trigonal HfTiVN3 [P-3m1, no. 164], P-3m1 ordering, 0% unlike pairs by PBEsol → mean atomic volume 10 Å³ per atom
TaMo5N6 [P3m1] by MACE-MPA-0 (machine-learned potential) → mean atomic volume 12 Å³ per atom
olivine-type magnesium thioaluminate by PET-OMat-S+D3(BJ) (machine-learned potential) → mean atomic volume 19 Å³ per atom [measured: volume 19.10 Å³/atom (diffraction)]
cubic BaCd [Pm-3m, no. 221] by MACE-MPA-0 (machine-learned potential) → mean atomic volume 38 Å³ per atom
hexagonal MoAg [P-6m2, no. 187] by SevenNet-l3i5 (machine-learned potential) → mean atomic volume 17 Å³ per atom
NbSn2 [Fddd] by PBEsol → mean atomic volume 22 Å³ per atom [measured: volume 22.19 Å³/atom (diffraction)]
LaBiSc2O6 [P-3m1] by PBE → mean atomic volume 15 Å³ per atom
Pu2C3-type dilanthanum tricarbide, biaxially strained by -1.6% in the (001) plane by PBE → mean atomic volume 17 Å³ per atom [measured: unstrained La2C3 (I-43d): volume 17.14 Å³/atom (diffraction)]
cubic PdFe [Pm-3m, no. 221] by EAM (force field) (remark: not the ground state) → mean atomic volume 13 Å³ per atom
GeSi7 [R3], +2.4% biaxial strain in the (0001) plane by r²SCAN → mean atomic volume 19 Å³ per atom
MnP-type nickel monosilicide [Pnma, no. 62], biaxially strained by -1.6% in the (001) plane by PET-OMat-S (machine-learned potential) (remark: doubtful: it relaxed to a cell whose proportions differ from the given one's by over 8%) → mean atomic volume 12 Å³ per atom [measured: unstrained NiSi (Pnma): volume 12.15 Å³/atom (diffraction)]
orthorhombic Tm2HfV2Sb6 [Pmmn, no. 59] by PBE → mean atomic volume 23 Å³ per atom
monoclinic Pt3PdGeSi3 [Pm, no. 6] by PBE → mean atomic volume 16 Å³ per atom
monoclinic Ga3AlO6 [Cm, no. 8], biaxially strained by -0.75% in the (010) plane by PBEsol → mean atomic volume 10 Å³ per atom
hexagonal tungsten mononitride (WN) [P6_3/mmc, no. 194], +0.75% [1-100] uniaxial strain by PBE → mean atomic volume 10 Å³ per atom [measured: unstrained WN (P-6m2): volume 10.23 Å³/atom (diffraction)]
HfTiO4 [R-3m] by LAK → mean atomic volume 10 Å³ per atom